Simulation summary

When Ni2LaCaO6 [#225] is calculated with DFT (r2SCAN) (remark: doubtful), the density of states within about 0.2 eV of the Fermi level is 0.206 states/eV per atom and the spin polarisation near the Fermi level is 48.20 %.
We ran PET-MAD-S 1.6 (machine-learned potential) on cubic spinel In2CdO4 and found that its volume is 13.9 Å³ per atom. As measured, In2CdO4 (Fd-3m) has a volume of 13.75 Å³/atom (diffraction).
When Y2InN3 [I4/mmm] is calculated with PET-OMat-S (machine-learned potential), the volume is 14.3 Å³ per atom.
We ran DFT (PBEsol) on ordered Hf0.75Ti0.25O2 [#65] and found that its mean electron mass is 1.31 electron masses.